First-principles data

Ba2Ta2O7 (Cmcm); r²SCAN+rVV10; bulk modulus B 108 GPa
Gd$_2$BeSi$_3$ (Fmmm); r2SCAN; bulk modulus B 99 GPa
Gd$_3$ZnO (Pm$\bar{3}$m); r2SCAN; bulk modulus B 79 GPa
shandite Rh$_3$Tl$_2$S$_2$; r2SCAN; bulk modulus B 94 GPa
Ca$_2$ZrSi$_4$O$_{12}$ (P2$_1$/m); r2SCAN; bulk modulus B 93 GPa
La3Ga5SiO14 (P3); r2SCAN; bulk modulus B 96 GPa
Ta$_2$NbC$_3$ (P6$_3$/mmc); r2SCAN; bulk modulus B 328 GPa
c-BAs; r2SCAN; bulk modulus B 141 GPa [experiment: bulk modulus 148 GPa (zinc blende)]
AgC$_3$ON$_3$ (Pbca); r²SCAN+rVV10; bulk modulus B 24 GPa
Hf$_3$ZrC$_4$ (Pm$\bar{3}$m); r²SCAN+rVV10; bulk modulus B 245 GPa
Ag3SiTe4 (I-42m); r2SCAN; bulk modulus B 46 GPa
Bi$_4$Rh$_3$IrS$_4$ (R3); r2SCAN; bulk modulus B 123 GPa
Zr$_4$Fe$_4$Ge$_7$ (I4/mmm); r2SCAN; bulk modulus B 135 GPa
HfMnSi (Pnma); r2SCAN; bulk modulus B 137 GPa
Er$_3$Pd$_4$Al$_4$ (Immm); r2SCAN; bulk modulus B 111 GPa
C49 TiGe$_2$; r2SCAN; bulk modulus B 116 GPa